titanium dioxide(H) by PBEsol => formation energy per atom -3.08 eV per atom [experiment: TiO2 (phase not stated): formation enthalpy -944.7 kJ/mol (298 K)]
NaSr2RbCl6 (sodium strontium rubidium chloride) (R3) by LDA => calculated Eg^dir 4.861 eV
ScInB2As4 (I-42m) by r2SCAN => mass density 5.123 g/cm^3, average nearest-neighbor distance ⟨dNN⟩ 2.248 Å, lattice constant a 4.999 Å, length of lattice vector c 12.48 Å, average nearest-neighbor distance at the 2-coordinate As site 2.118 Å
InGa2Al3P6 (indium gallium aluminum phosphide) (P-4m2) by HSE06 => calculated Eg^dir 2.336 eV
InSbSeTe2 (C2/m) by optB88-vdW (remark: doubtful: it includes the strain energy of another functional's geometry) => formation energy per atom -0.26 eV per atom
zinc tin phosphide (ZnSnP2) (P-4m2), biaxially strained by -2% in the (001) plane by HSE06 => calculated Eg 1.37 eV [experiment: ZnSnP2 (chalcopyrite, I-42d): band gap 1.45 eV (300 K, direct, undoped)]
BaMnGa2Ge (barium manganese gallium germanide) (P4/mmm) by HSE06 (remark: without LO-TO splitting) => highest optical phonon frequency at Γ 341 1/cm
Rb2InLuS4 (P2/m) by PBEsol (remark: without LO-TO splitting) => highest optical phonon frequency at Γ 283 1/cm
TiTaSb (titanium tantalum antimonide) (I4/mmm), under +1.8% shear between [001] and [110] by r2SCAN => lowest zone-centre optic mode frequency (negative when imaginary) 98.75 1/cm
Zr2SnPtSe8 (zirconium tin platinum selenide) (P3m1), biaxially strained by +3% in the (0001) plane by rVV10 (remark: without LO-TO splitting) => highest optical phonon frequency at Γ 224 1/cm
ScInO (scandium indium oxide) (R-3m) by r2SCAN => (ρλ)_c 46.35 10⁻¹⁶ Ω m²
Sb2O3 (P-421c) by DD-RSH-CAM+SOC => calculated Eg 4.27 eV [experiment: Sb2O3 (Fd-3m): optical gap 4.0 eV (roughly, for indirect transitions, at an unstated temperature, by optical measurements)]
coloradoite (mercury telluride), uniaxial [111] strain of +2%, laterally clamped by rev-vdW-DF2 => lowest zone-centre optic mode frequency (negative when imaginary) 97.92 1/cm
CaMnCr4Se8 (calcium manganese chromium selenide) (F-43m), -1% strain applied along the [111] axis by HSE06 => magnetic moment 1.21 μB/atom
Hf3TiS5Se3 (P3m1) by r2SCAN+rVV10 => lowest zone-centre optic mode frequency (negative when imaginary) 12.65 1/cm
TiCs2I2Br4 (I4/mmm) by PET-OMAD-S+D3(BJ) (machine-learned potential) => volume 32.6 A^3/atom
ordered Mg0.5Zn0.5Cu (Cmmm), with the lattice vectors of MgPd2Zn by TM => DOS near EF (about ±0.2 eV) 0.299 states/eV per atom, average electron speed at the Fermi level 10.60 10⁵ m/s
Pt2CuAl intermetallic (Pmmm) by HISS => calculated Eg 0.00 eV
TiZnAl intermetallic (Immm) by r2SCAN => volume 15.3 A^3/atom
HfTiAl6 (P4/mmm) by r2SCAN => volume 16.1 A^3/atom
In3AlN2SbP (Cm) by HSE06 => DOS near EF (about ±0.2 eV) 0.052 states/eV per atom
Mo2Al intermetallic (P-3m1) by GAM => volume 15.3 A^3/atom
half-Heusler PtScSb by PET-OMAD-S (machine-learned potential) => K0 110 GPa
Ba2Au2Sn (Immm), -3% biaxial strain in the (100) plane by MACE-MPA-0 (machine-learned potential) => energy difference ΔE with respect to the unstrained lattice 10.17 meV per atom, mean in-plane normal stress in the tension-positive convention -1.810 GPa
PtPdMg2Sr2Si4 (C222), biaxially strained by +0.75% in the (100) plane by PBEsol (remark: without LO-TO splitting) => highest optical phonon frequency at Γ 394 1/cm
SnHf2S4Se2 (Cm) by r2SCAN-L => mh* (harmonic average over directions) 1.035 m₀
Sc2PdAg intermetallic (P4/mmm) by PBEsol => volume 18.4 A^3/atom
RhNiAg4 intermetallic (Pmmm) by HSE06 => DOS near EF (about ±0.2 eV) 0.309 states/eV per atom, spin polarization around the Fermi energy -29.63 %, largest local spin magnetic moment μ_spin 1.018 μ_B
ZrRh2Cu intermetallic (Fm-3m), with the lattice vectors of NbRh2Cu by PBEsol+DMFT => largest lasting magnetic moment of any d shell in the paramagnetic regime 0.043 μ_B, highest instantaneous on-site magnetic moment of the d electrons 1.172 μ_B, ratio of the quasiparticle effective mass to the band mass 1.067
CAl4Cl6O (R3m) by r2SCAN+D3(BJ)-ATM => me* 1.48 m₀
Sc3ZnN (scandium zinc nitride) (P63/m) by r2SCAN => mass density 4.098 g/cm^3, average nearest-neighbor distance ⟨dNN⟩ 2.312 Å, lattice constant a 6.158 Å, length of lattice vector c 5.287 Å, average nearest-neighbor distance at the 6-coordinate N site 2.179 Å
copper selenite (CuSeO3) (P-1), under an applied pressure of 8 GPa by r2SCAN+D3(BJ) (remark: not the ground state) => largest local spin magnetic moment μ_spin 0.668 μ_B [experiment: CuSeO3 (monoclinic, P21/c) at ambient pressure: ordered moment 0.46 μB (for Cu, 1.5 K, neutron diffraction)]